Computed values

According to r²SCAN+rVV10, skippenite (Bi2TeSe2) in #166 has a low-frequency dielectric constant of 73.
At the r2SCAN meta-GGA level, rhombohedral Li2HCl in #166 shows a calculated band gap of 4.7 eV.
At the HSE06 hybrid DFT level, GeAs4S4 in I41/a shows a calculated band gap of 2.3 eV.
According to r2SCAN meta-GGA, tetragonal KBiOF2 in #129 has a V/N of 16 Å^3/atom.
At the HSE06 hybrid DFT level, tetragonal CaBeB2O5 in #82 shows a calculated smallest valence-to-conduction band separation at the same k-point of 5.89 eV.
According to DD-r²SCANH with spin-orbit coupling, RbBaScBr6 in P21 has a calculated band gap of 6.0 eV.
At the DFT (PBEsol) level, Li2CuGe2 in I41/amd shows a bulk resistivity at room temperature of 13 micro-ohm cm.
According to HSE06 hybrid DFT, Hg3Ge2O5 in C2 has a calculated band gap of 1.4 eV.
At the r2SCAN meta-GGA level, rhombohedral LiTi3P4 in #166 shows a magnetization M of 0.0 μ_B/atom.
According to r²SCAN+rVV10, RbBr3 in Cmc21 has a calculated band gap of 2.5 eV.
At the r²SCAN+rVV10 level, triclinic RhReAs2Te2 in #2 shows a magnetization M of 0.0 μ_B/atom.
At the r²SCAN+rVV10 level, Na5VS4Cl2 in Amm2 shows a highest piezoelectric coupling k² for thickness-longitudinal vibration of 10.4 % and a maximum longitudinal piezoelectric constant e33 of 0.48 C/m2.
In experiments on ZnCl2 (P21/c), the volume is 25.10 Å³/atom (diffraction). At the rev-vdW-DF2 level, tetragonal ZnCl2 in #140 shows a V/N of 28 Å^3/atom.
At the r2SCAN meta-GGA level, hexagonal ScBeSi in #194 shows a theoretical density of 3.01 g/cm3, a decomposition energy ΔEd (compound minus competing phases) of -32 meV per atom, a cohesive energy Ec of 4.79 eV/atom and a total DOS at the Fermi energy of 0.41 per eV per atom.
According to r²SCAN+rVV10, rhombohedral SrLaSn2As3 in #160 has a magnetization M of 0.0 μ_B/atom.
At the r²SCAN's bands fitted to HSE06's (without spin-orbit coupling) level, hexagonal YHPo in #187 (temperature: 300, bands: hse06, doping: 19) shows a HSE06 energy gap Eg of the underlying band structure (overlap taken as negative) of 2.01 eV.